Computed values

Pb$_{2}$ScBiO$_{6}$ [Fm-3m, no. 225] by hybrid DFT (HSE06) => calculated band gap 3.58 eV
ScTiPbN [P63mc] by hybrid DFT (HSE06) => calculated band gap 0.00 eV
Y$_{4}$LaIn$_{3}$O$_{12}$ [P-1, no. 2] by GW (G0W0@r2SCAN) => calculated band gap 4.38 eV
Pt$_{3}$S$_{5}$Se [R3, no. 146] by r2SCAN+rVV10 => calculated band gap 0.65 eV
Li2In2SiS6 [Cc] by DFT (r2SCAN) => calculated band gap 2.65 eV [expt.: band gap 3.61 eV (powder)]
Rb$_{3}$K$_{2}$CuAsP [R3m, no. 160] by DD-r2SCANH => calculated band gap 2.03 eV
HfNbF$_{6}$ [Fm-3m, no. 225], +1% biaxial strain in the (111) plane by DFT-LDA => calculated band gap 0.00 eV
Ca$_{2}$Li$_{2}$STeF$_{2}$ [P4mm, no. 99] by hybrid DFT (HSE06) => calculated band gap 2.70 eV